Calculated properties

Within GW (G₀W₀@PBE), InAl2N3 [P3m1] is found to have a computed smallest valence-to-conduction band gap at the same k-point of 2.084 eV.
lutetium tantalate [Pmn21] was studied in DFT (PBE), where its computed smallest valence-to-conduction band gap at the same k-point equals 4.529 eV.
Within GLLB-SC, ZrPCl [P3m1] is found to have a computed smallest valence-to-conduction band gap at the same k-point of 3.176 eV.
ordered Si0.25Ge0.75O2 [C2] was studied in PBE0@PBE, where its computed smallest valence-to-conduction band gap at the same k-point equals 6.460 eV.
CaHfH6 [C2/m] was studied in r2SCAN meta-GGA, where its computed smallest valence-to-conduction band gap at the same k-point equals 0.717 eV.
Within DFT (PBE), ordered Sn0.5Si0.5O2 [Cmmm] (+1.6% biaxial strain in the (100) plane) is found to have a computed smallest valence-to-conduction band gap at the same k-point of 1.526 eV.
ordered ZnS0.5Se0.5 [P3m1] (+1% biaxial strain in the (0001) plane) was studied in DFT (PBE), where its computed smallest valence-to-conduction band gap at the same k-point equals 1.393 eV.
lithium thiogallate [P-3m1] (+3% biaxial strain in the (0001) plane, other dimensions held) was studied in GLLB-SC, where its computed smallest valence-to-conduction band gap at the same k-point equals 3.304 eV. In the lab, unstrained LiGaS2 (Pna21) shows a band gap of 3.93 eV (300 K, optical absorption).
GaNbO4 [P-4m2] was studied in revPBE, where its computed smallest valence-to-conduction band gap at the same k-point equals 2.385 eV.
Pb2SSe [P4/mmm] was studied in HSE06@PBE, where its computed smallest valence-to-conduction band gap at the same k-point equals 0.606 eV. Experiment gives PbS0.5Se0.5 (alloy, Fm-3m) a band gap of 0.33 eV (300 K).
sodium bismuth fluoride [R-3m] was studied in WC, where its computed smallest valence-to-conduction band gap at the same k-point equals 4.400 eV.
ordered In0.25Ga0.75Se0.75S0.25 [P3m1] (+2.4% biaxial strain in the (0001) plane, other dimensions held) was studied in HSE06@PBE, where its computed smallest valence-to-conduction band gap at the same k-point equals 1.043 eV.